{"formula": "Al6Te3SeS2", "case": "sheet", "xc": "DFT (PBEsol)", "computed smallest direct gap [eV]": 1.655}
{"formula": "PbCdSe2", "sg": "R3m", "xc": "HSE06@PBE", "computed band gap [eV]": 1.64}
{"formula": "Ba2SrHf3O9", "sg": "P4/mmm", "xc": "DFT (PBE)", "mean electron effective mass [electron masses]": 0.49}
{"formula": "Cd4Hg4Te7Se", "sg": "P3m1", "case": "+0.8% biaxial strain in the (10-10) plane", "xc": "DFT (PBEsol)", "computed band gap [eV]": 0.00}
{"formula": "KLaSn2O6", "sg": "I-42m", "case": "-1.5% biaxial strain in the (001) plane", "xc": "MACE-MPA-0 (machine-learned potential)", "volume [Å³ per atom]": 13.4}
{"formula": "alpha-CsSnI3", "sg": "Pm-3m", "xc": "vdW-DF-cx", "bulk modulus [GPa]": 18}
{"formula": "WMo", "sg": "Cmmm", "case": "on the lattice of NbMo", "xc": "DFT (PBE)", "density of states within about 0.2 eV of the Fermi level [states/eV per atom]": 0.557, "mean Fermi velocity [10⁵ m/s]": 7.199}
{"formula": "GeSiO4", "sg": "C2", "case": "-0.75% biaxial strain in the (001) plane", "xc": "DFT-LDA", "computed smallest direct gap [eV]": 3.933}
{"formula": "Pt5Ni3Ge2Si6", "sg": "Pm", "case": "+2.25% uniaxial strain along [100]", "xc": "AM05", "density of states within about 0.4 eV of the Fermi level [states/eV per atom]": 0.311}
{"formula": "In4Sb3P", "sg": "P-43m", "xc": "MACE-MPA-0+D3(BJ) (machine-learned potential)", "volume [Å³ per atom]": 32.3}
{"formula": "CdZnSSe", "sg": "Pmm2", "xc": "DFT (PBE)", "shear modulus (Hill average) [GPa]": 21.72, "Young's modulus (Hill average) [GPa]": 57.63, "Poisson's ratio (Hill average)": 0.327, "longitudinal speed of sound in a polycrystal [km/s]": 4.169, "transverse speed of sound in a polycrystal [km/s]": 2.115}
{"formula": "NbTi3O8", "sg": "P2/m", "case": "+2% biaxial strain in the (010) plane", "xc": "r2SCAN meta-GGA", "remark": "doubtful", "density of states within about 0.4 eV of the Fermi level [states/eV per atom]": 0.288}
{"formula": "ZrGe2SiO8", "sg": "P3m1", "xc": "AM05", "mean electron effective mass [electron masses]": 0.48}
{"formula": "Ge7Sn", "sg": "P3m1", "case": "+2% biaxial strain in the (0001) plane", "xc": "DFT-LDA", "energy relative to the unstrained cell [meV/atom]": 8.350, "mean in-plane stress, positive in tension [GPa]": 2.805}
{"formula": "YLuAl2O6", "sg": "I-42m", "case": "on the lattice of LaLuAl2O6", "xc": "DFT (PBE)", "computed smallest direct gap [eV]": 3.735}
{"formula": "B2NP", "sg": "R3m", "case": "-2% biaxial strain in the (0001) plane", "xc": "PET-MAD-S 1.6 (machine-learned potential)", "volume [Å³ per atom]": 8.5}
{"formula": "Ce2TeS", "sg": "P4/mmm", "case": "+1% biaxial strain in the (100) plane", "xc": "DFT (PBEsol)", "remark": "doubtful", "density of states within about 0.2 eV of the Fermi level [states/eV per atom]": 3.324, "spin polarisation near the Fermi level [%]": 65.04}
{"formula": "RuNi5Cu2Al8", "sg": "Cmmm", "xc": "DFT (PBE)", "density of states within about 0.4 eV of the Fermi level [states/eV per atom]": 0.380}
{"formula": "ScAu2", "sg": "I4/mmm", "xc": "WC", "density of states within about 0.2 eV of the Fermi level [states/eV per atom]": 0.354, "mean Fermi velocity [10⁵ m/s]": 5.757}
{"formula": "YScGaN3", "sg": "P3m1", "xc": "HSE06 hybrid DFT", "computed band gap [eV]": 1.71}
{"formula": "WMoS4", "case": "sheet, +0.75% biaxial strain in its plane", "xc": "TPSS", "electron affinity [eV]": 4.13}
{"formula": "NaSbSTe", "sg": "Pmm2", "case": "at 4 GPa", "xc": "DFT (PBE)", "longest distance from Na to its first shell of neighbours [Å]": 2.926, "change in volume [%]": -9.887}
{"formula": "Cu3Ga2AlO6", "sg": "C2/m", "xc": "SevenNet-0 (machine-learned potential)", "volume [Å³ per atom]": 11.0}
{"formula": "Mg2ZrTiO6", "sg": "I4/m", "xc": "r2SCAN+rVV10", "remark": "doubtful", "hole mass (harmonic mean over directions) [m_e]": 0.861}
{"formula": "sinoite (Si2N2O)", "case": "+1.2% biaxial strain in the (010) plane", "xc": "DFT (PBEsol)", "lowest optical phonon at the zone centre (negative if imaginary) [cm⁻¹]": 171.7, "mean electronic relative permittivity": 3.393, "long-wavelength refractive index (mean over directions)": 1.842, "expt.": "unstrained Si2N2O (sinoite, Cmc21): refractive index 1.855 (at 589 nm, greatest principal value)"}
{"formula": "GeSiN2O", "sg": "P2_1", "case": "+3% biaxial strain in the (100) plane", "xc": "HSE06@PBE", "computed band gap [eV]": 4.68}
{"formula": "YSc2Al2N5", "sg": "R3m", "xc": "DFT (PBE)", "hole mass (harmonic mean over directions) [m_e]": 0.433}
{"formula": "AlTaC2", "sg": "P6_3mc", "xc": "PET-OMat-S (machine-learned potential)", "volume [Å³ per atom]": 13.3}
{"formula": "rock-salt ZnTe", "sg": "Fm-3m", "xc": "DFT (PBEsol)", "density of states within about 0.4 eV of the Fermi level [states/eV per atom]": 0.419, "shear modulus (Hill average) [GPa]": 23.02, "Young's modulus (Hill average) [GPa]": 61.74, "energy relative to the wurtzite structure [meV/atom]": 233.7, "Poisson's ratio (Hill average)": 0.341, "longitudinal speed of sound in a polycrystal [km/s]": 3.673, "expt.": "ZnTe (F-43m): shear modulus 23 GPa (polycrystal, 298 K), Young's modulus 61.3 GPa (bulk sample, nanoindentation), Poisson's ratio 0.3 (isotropic average of measured elastic constants), longitudinal speed of sound 3.8 km/s (298 K)"}
{"formula": "Hf3TiAl2C2", "sg": "P-3m1", "case": "-0.75% biaxial strain in the (0001) plane", "xc": "r2SCAN meta-GGA", "lattice constant a [Å]": 3.191, "lattice constant c [Å]": 28.46, "density [g/cm³]": 8.750, "mean distance to the nearest neighbour [Å]": 2.391, "shortest distance from Ti to its first shell of neighbours [Å]": 2.146, "longest distance from Ti to its first shell of neighbours [Å]": 2.146}
{"formula": "LuVHg", "sg": "Fmm2", "xc": "r2SCAN meta-GGA", "remark": "doubtful: it includes the strain energy of another functional's geometry", "formation energy [eV per atom]": -0.14}
{"formula": "FeCoB", "sg": "Amm2", "case": "-1.5% uniaxial strain along [100]", "xc": "PET-OMat-S (machine-learned potential)", "volume [Å³ per atom]": 8.8}